Computed values

formula & space group & case & theory & volume [Å³/atom] & measured \\
\hline
Ag1 V1 Zr1 & No. 129 & - & PBEsol & 17.2 & - \\
Se2 Ti1 & No. 60 & ε$_{biax}$ = -1.6% in the (001) plane & PBEsol & 20.5 & unstrained Se2 Ti1 (P-3m1): volume = 21.60 Å³/atom (diffraction) \\